First-principles data

r2SCAN gives Ge7Si5 in P3m1 (-1.5% biaxial strain parallel to (10-10)) an energy relative to the unstrained cell of 6.521 meV/atom and a mean in-plane stress, positive in tension of -3.178 GPa.

PBE predicts that Mg2Cd3HgTe6 in Cm (+1% biaxial strain parallel to (100)) has a lattice constant a of 20.00 Å, a lattice constant b of 4.719 Å, a lattice constant c of 9.414 Å, a density of 5.200 g/cm³, a mean distance to the nearest neighbour of 2.846 Å and a shortest distance from Te to its first shell of neighbours of 2.826 Å.

r2SCAN predicts that HfZr5N6 in P2/m (+2.4% biaxial strain parallel to (001)) has a density of states within about 0.4 eV of the Fermi level of 0.313 states/eV per atom.

r2SCAN gives cubic BaTiO3 in Pm-3m (+3% uniaxial strain along [111]) a volume of 13.1 Å³/atom. Experimentally, unstrained BaTiO3 (Pm-3m) has a volume of 13.14 Å³/atom (298 K, diffraction).

HSE06@PBE predicts that ordered SnS0.25Se1.75 in Pm has a computed band gap of 1.30 eV.

r2SCAN predicts that SiC in Pmm2 (+1.2% biaxial strain parallel to (010)) has a density of states within about 0.2 eV of the Fermi level of 0.139 states/eV per atom and a mean in-plane stress, positive in tension of 4.300 GPa.

r2SCAN predicts that a free-standing 2D crystal of ordered MoS1.5Te0.5 (ε_biax = -3% in plane) has a mean distance to the nearest neighbour of 2.433 Å, a height between the outermost atoms of 4.082 Å, a shortest distance from Mo to its first shell of neighbours of 2.373 Å and a longest distance from Mo to its first shell of neighbours of 2.705 Å.

PBEsol gives PdSn4 in Ccce (-0.5% uniaxial strain along [001]) a density of states within about 0.2 eV of the Fermi level of 0.338 states/eV per atom, an energy relative to the unstrained cell of 0.225 meV/atom and a uniaxial stress, positive in tension of -0.450 GPa.

PET-OMat-S (machine-learned potential) predicts that Cu2GaAl2 in P3m1 has a formation energy of -0.13 eV/atom.

PW91 predicts that a free-standing 2D crystal of SnSeTe has a formation energy of 0.02 eV/atom.

PBE0@PBE gives Cd3SeTe2 in Cm a computed smallest direct gap of 1.968 eV.

PBEsol gives ordered Mg0.25Zn0.75O in P3m1 (+1% biaxial strain parallel to (0001)) an energy relative to the unstrained cell of 1.453 meV/atom and a mean in-plane stress, positive in tension of 2.067 GPa.